In$_{3}$GaTeSe$_{3}$ (space group No. 156) by HSE06@PBE → computed min. direct gap 0.603 eV
Mn3Co3Ga2N2 (space group Pmmm), -3% biaxial strain in the (100) plane by PBEsol → volume 9.7 Å³/atom
Pt2CuAl (space group P4/mmm), +3% uniaxial strain along [110] by PBEsol → volume 13.8 Å³/atom
VFe$_{2}$Al (space group No. 225), -1.5% strain applied along the [001] axis by PET-OMat-S (machine-learned potential) → lowest optical phonon frequency at Γ (imaginary shown as negative) 237.5 1/cm
K2TaSbO6 (space group P4/mmm) by r2SCAN → volume 12.6 Å³/atom
CsRbSiBrI$_{5}$ (space group No. 44), biaxial ε$_{∥}$ = +2.4%, (001) plane by r2SCAN → volume 41.9 Å³/atom
PtCoSi$_{2}$ (space group No. 26), +1.2% strain applied along the [100] axis by PBE → volume 13.5 Å³/atom
Mg$_{3}$CoF$_{8}$ (space group No. 65), biaxial ε$_{∥}$ = +1%, (100) plane by MACE-MPA-0 (machine-learned potential) → volume 11.8 Å³/atom
LuOs$_{2}$Si$_{2}$ (space group No. 139), +3% biaxial strain in (100), no Poisson relaxation by PET-OMat-S (machine-learned potential) → strain energy 34.77 meV/atom, average in-plane stress (tensile positive) 10.48 GPa
TiSiO$_{4}$ (titanium orthosilicate) (space group No. 82) by rigid-ion Morse (force field) (remark: without LO-TO splitting) → highest Γ-point phonon frequency 1057 1/cm
WReTe$_{4}$ (space group No. 187), under an applied pressure of 0.5 GPa by rVV10 → computed VBM–CBM gap 0.00 eV
GeBi$_{4}$Te$_{7}$ (space group No. 164), +4.5% [11$\bar{2}$0]/[1$\bar{1}$00] shear strain by rev-vdW-DF2 → mean NN distance 3.058 Å, shortest Ge–X distance (X in the first shell) 2.990 Å, largest Ge–ligand distance in the first coordination shell 3.058 Å
TiW5 (space group Cmmm) by SevenNet-l3i5 (machine-learned potential) → volume 16.1 Å³/atom
2H-tungsten(IV) selenide, under an applied pressure of 6 GPa by PBE+D3(BJ) → volume 18.3 Å³/atom [expt.: WSe2 (P63/mmc) at ambient pressure: volume = 20.15 Å³/atom (diffraction)]
beta-Sn3N4 (space group P63/m) by PBEsol → volume 16.6 Å³/atom
Pb$_{2}$SO$_{5}$ (space group No. 12) by r2SCAN → density 6.949 g/cm³, mean NN distance 1.791 Å, a-axis lattice constant 13.81 Å, unit-cell parameter b 5.703 Å, unit cell dimension c 7.078 Å, β (conventional cell) 115.5 deg [expt.: density = 6.92 g/cm³ (lanarkite, single crystal, flotation), a = 13.746, b = 5.696, c = 7.066 Å (on the paper's own axes)]
cubic calcium titanium trioxide (space group No. 221), Cmmm starting structure by TPSS → computed VBM–CBM gap 1.99 eV [expt.: CaTiO3 (Pnma): band gap = 3.5 eV (approximate value)]
Ge$_{2}$Au$_{2}$Te$_{5}$ (space group No. 164) by r2SCAN (remark: doubtful) → DOS within ~0.2 eV of E$_{F}$ 0.384 states/eV per atom
InTe (indium(II) telluride), sheet, ε$_{biax}$ = -2% in plane by PET-OMat-S (machine-learned potential) (remark: without LO-TO splitting) → highest Γ-point phonon frequency 199 1/cm
ordered Sc$_{0.8}$In$_{0.2}$N (space group No. 166) by PBE (remark: without LO-TO splitting) → highest Γ-point phonon frequency 625 1/cm
Ba$_{2}$ZrTiO$_{6}$ (space group No. 225) by PBE → electron effective mass 0.61 m₀
ordered Ge$_{0.5}$Si$_{0.5}$O$_{2}$ (space group No. 9), biaxial ε$_{∥}$ = -2.4%, (001) plane by rigid-ion Morse (force field) (remark: doubtful: it relaxed to a cell whose proportions differ from the given one's by over 8%) → average in-plane stress (tensile positive) -2.019 GPa
corundum divanadium trioxide by PBEsol → volume 9.4 Å³/atom [expt.: volume = 9.86 Å³/atom (diffraction)]
ordered MoS$_{1.5}$Te$_{0.5}$, sheet, ε$_{biax}$ = +1.5% in plane by GLLB-SC → computed VBM–CBM gap 1.63 eV
Cd$_{2}$ZnCl$_{6}$, sheet, ε$_{biax}$ = +1.2% in plane by HSE06 → computed VBM–CBM gap 5.79 eV
SnCdO$_{2}$ (space group No. 8) by mBJ → computed min. direct gap 1.985 eV
LiZr2NiIn (space group Cmmm), -0.5% biaxial strain in the (001) plane by MACE-MPA-0 (machine-learned potential) → strain energy 0.177 meV/atom, average in-plane stress (tensile positive) -0.284 GPa
Pb$_{2}$Cd$_{2}$SnTe$_{5}$ (space group No. 160), biaxial ε$_{∥}$ = +0.75%, (0001) plane by r2SCAN → strain component in the direction normal to (0001) -0.731 %
NbRh$_{6}$Ge$_{6}$ (space group No. 191) by r2SCAN (remark: doubtful: it includes the strain energy of another functional's geometry) → formation energy per atom -0.37 eV atom⁻¹
AuPdIn (space group No. 216) by PET-OMAD-S (machine-learned potential) → volume 20.3 Å³/atom
ordered W$_{0.5}$Mo$_{0.5}$S$_{2}$, sheet, ΔL/L$_{0}$ = +6% along the in-plane direction orthogonal to a shortest lattice vector, other dimensions clamped by HSE06@PBE → E$_{vac}$ − E$_{VBM}$ 5.90 eV
face-centered cubic elemental tin by PBEsol → DOS within ~0.2 eV of E$_{F}$ 0.534 states/eV per atom, mean magnitude of the group velocity on the Fermi surface 14.81 10⁵ m/s, total energy with respect to the P63/mmc structure -15.15 meV/atom